{"formula": "tetragonal Br4K2Pd", "sg": "P4/mmm", "xc": "r²SCAN", "volume [Å³/atom]": 34.1, "expt.": "volume 33.79 Å³/atom (diffraction)"}